Computed values

1. tetragonal ordered LiBr0.5Cl0.5 in P-4m2: r²SCAN CBM effective mass 0.49 m0
2. Li2PO2N in Cmc21: r²SCAN hole effective mass along the c axis 7.4 m0, b-axis hole effective mass 13 m0, hole effective mass along the a axis 16 m0
3. tetragonal ordered Rb0.5Na0.5TaO3 in P4/mmm: r2SCAN + spin-orbit coupling magnitude of the valence-band spin splitting 0.00 meV, spin-splitting parameter α of the valence band 0.00 eV Å, conduction-band spin splitting 0.00 meV, CB spin-splitting coefficient α 0.00 eV Å
4. monoclinic Sc4Y2C3S3 in C2/c: r²SCAN V_zz at the Y nucleus -1.59 ×10²¹ V/m², η of the EFG at Y 0.49
5. orthorhombic RbLaHgTe3 (rubidium lanthanum mercury telluride) in Cmcm: r2SCAN+rVV10 CBM effective mass 0.26 m0
6. monoclinic Nb2Zr4C3As3 in C2/c: r²SCAN Zr 4d partial density of states at the Fermi level per eV per Zr atom 0.41, Nb 4d partial density of states at the Fermi level per eV per Nb atom 0.56, C 2p partial density of states at the Fermi level per eV per C atom 0.078, As 4s partial density of states at the Fermi level per eV per As atom 0.012, As 4p partial density of states at the Fermi level per eV per As atom 0.17
7. gamma-MnO(OH) in P21/c: r2SCAN+U shear modulus G 70.5 GPa, elastic modulus (E) 174 GPa, Poisson's ratio 0.23, ρ 4.28 g/cm3, bulk modulus (K) 104 GPa, universal anisotropy factor A_U 0.50 [expt.: density 4.3 g/cm³ (manganite, specific gravity), bulk modulus 82.2 GPa (powder, energy-dispersive XRD in a multi-anvil press)]
8. orthorhombic Mg3In13 intermetallic in Amm2: r²SCAN avg. Bader vol. (Mg) 8.9 Å^3, avg. Bader vol. (In) 28.6 Å^3
9. tetragonal ordered Mg0.2Zn0.8Pd in P4/mmm: r²SCAN palladium 4d occupation number per atom 9.6, occupied Pd 4d band centre relative to E_F -3.36 eV, zinc 3d occupation number per atom 10, occupied Zn 3d band centre relative to E_F -7.52 eV
10. TbRu4P12 in Im-3: r²SCAN imaginary dielectric function ε_2 (interband only) at 3 eV 13, imaginary dielectric function ε_2 (interband only) at 5 eV 17
11. Pd2CuAu in P4/mmm: r²SCAN (remark: metallic, and in good metals electrons carry most of the heat) electronic part of the thermal conductivity at 300 K derived from the electrical resistivity via the W–F law 240 W m⁻¹ K⁻¹, B/G ratio 4.07, longitudinal acoustic velocity 4.13 km/s, transverse sound velocity 1.78 km/s, v_m 2.01 km/s, Debye temp. 244 K, glass limit of κ_lat 0.71 W m⁻¹ K⁻¹
12. CsNaAgBr3 in P21/m: r2SCAN+rVV10 CBM effective mass 0.54 m0
13. apatite-type NaSr3GdP3O12F: r²SCAN rate of change of the band gap with pressure 53.7 meV/GPa, calculated band-gap deformation potential dE_g/d ln V -4.39 eV, calculated rate of change of the minimum vertical gap with the natural logarithm of volume -4.51 eV, relative change in magnetic moment per unit volumetric strain, (dM/M)/(dV/V) 0.00, bulk modulus (K) 81.8 GPa
14. monoclinic YVW2O8 (yttrium vanadium tungsten oxide) in P2/c: r2SCAN+U local magnetic moment on V 1.61 Bohr magnetons, local magnetic moment on W 0.42 Bohr magnetons
15. Sc2Fe3Ir in R-3m: r²SCAN (remark: metallic, and in good metals electrons carry most of the heat) B/G ratio 1.83, longitudinal acoustic velocity 5.54 km/s, transverse sound velocity 3.11 km/s, v_m 3.46 km/s, Debye temp. 416 K, glass limit of κ_lat 1.1 W m⁻¹ K⁻¹
16. orthorhombic Ca4InSi3 (calcium indium silicide) in Pmm2: r²SCAN DOS at the Fermi level 0.18 per eV per atom
17. Hf3CoRhCuAl3 in P-6: r²SCAN B_0 154 GPa
18. tetragonal K4VS4 (potassium vanadium sulfide) in P4_2/nmc: HSE calculated band-gap energy 2.03 eV
19. tetragonal Ta2Sr2O5N in P4/mmm: r²SCAN magnitude of C_Q(N) 1.71 MHz, maximum nitrogen nuclear quadrupole resonance (NQR) frequency 1.28 MHz
20. monoclinic RaYAgS3 (radium yttrium silver sulfide) in C2/m: r2SCAN+rVV10 mean atomic volume 25.3 Å^3/atom
21. γ′-GaNi3: r²SCAN first-neighbor distance r(Ni–Ga) 2.50 Å, NN Ni–Ni separation 2.50 Å
22. rhombohedral NbZr3C2N2 in R-3m: r²SCAN (remark: metallic, and in good metals electrons carry most of the heat) electronic part of the thermal conductivity at 300 K derived from the electrical resistivity via the W–F law 32 W m⁻¹ K⁻¹, B/G ratio 1.46, longitudinal acoustic velocity 8.37 km/s, transverse sound velocity 5.01 km/s, v_m 5.54 km/s, Debye temp. 718 K, glass limit of κ_lat 1.9 W m⁻¹ K⁻¹
23. hexagonal Zr3Ru2IrGa3 intermetallic in P-62m: r²SCAN average Bader charge of Zr 1.58 e, average Bader charge of Ru -1.58 e, average Bader charge of Ir -1.58 e, average Bader charge of Ga 0.00 e
24. orthorhombic SrAgScTe3 (strontium silver scandium telluride) in Cmcm: r2SCAN+rVV10 shear modulus G 19.9 GPa, elastic modulus (E) 51.8 GPa, Poisson's ratio 0.31, ρ 5.99 g/cm3, bulk modulus (K) 44.3 GPa, universal anisotropy factor A_U 1.9
25. Sr5Mo2P7 in P-1: r2SCAN+rVV10 hole effective mass along a direction 24° from [111] 1.8 m0, effective mass of holes at 13° to the b-axis 2.8 m0, hole effective mass along a direction 19° from [1−1−1] 3.5 m0
26. orthorhombic Ca2Ru2Rh3B4 (calcium ruthenium rhodium boride) in Fmmm: r²SCAN ratio of absorption cross-section to particle volume for a small sphere suspended in water at wavelengths of 400 to 700 nm 19 μm²/μm³, ratio of absorption cross-section to particle volume for a small sphere suspended in water at wavelengths of 700 to 1350 nm 6.7 μm²/μm³
27. monoclinic Rb2Hg3Sn2S8 (rubidium mercury tin sulfide) in P2_1/c: r²SCAN E_g (r2SCAN, no SOC) 2.13 eV [expt.: Rb2Hg3Sn2S8 (monoclinic): band gap 2.4 eV]
28. monoclinic ScPt3Si2 (scandium platinum silicide) in C2/m: r²SCAN bare plasma frequency ω_pl 2.73 eV, root mean square (RMS) electron velocity on the Fermi surface 3.35 ×10⁵ m/s, ρ_0 × λ 24.0 ×10⁻¹⁶ Ω m², lowest free-carrier plasma energy 1.90 eV, highest plasma frequency ω_p in any direction 3.22 eV, ρλ product along the best axis 17.9 ×10⁻¹⁶ Ω m²
29. Rb4Pu3ZrS8 in R-3m: r2SCAN+rVV10 avg. Bader vol. (Rb) 27.3 Å^3, avg. Bader vol. (Pu) 21.1 Å^3, avg. Bader vol. (Zr) 13.5 Å^3, avg. Bader vol. (S) 31.2 Å^3
30. tetragonal In3SnTe4 (indium tin telluride) in I4/mmm: r2SCAN+rVV10 bare plasma frequency ω_pl 4.75 eV, root mean square (RMS) electron velocity on the Fermi surface 8.36 ×10⁵ m/s, ρ_0 × λ 19.2 ×10⁻¹⁶ Ω m², lowest free-carrier plasma energy 4.51 eV, highest plasma frequency ω_p in any direction 5.18 eV, ρλ product along the best axis 17.6 ×10⁻¹⁶ Ω m²
31. orthorhombic HfO6S in Pnma: r²SCAN first-neighbor distance r(S–O) 1.46 Å, NN O–O separation 1.51 Å, first-neighbor distance r(Hf–O) 2.11 Å
32. Zr2PdGa in P4/mmm: r²SCAN V_zz at the Zr nucleus -0.54 ×10²¹ V/m², η of the EFG at Zr 0.64, magnitude of C_Q(Zr) 2.28 MHz, maximum zirconium nuclear quadrupole resonance (NQR) frequency 0.641 MHz, V_zz at the Pd nucleus 4.10 ×10²¹ V/m², η of the EFG at Pd 0.00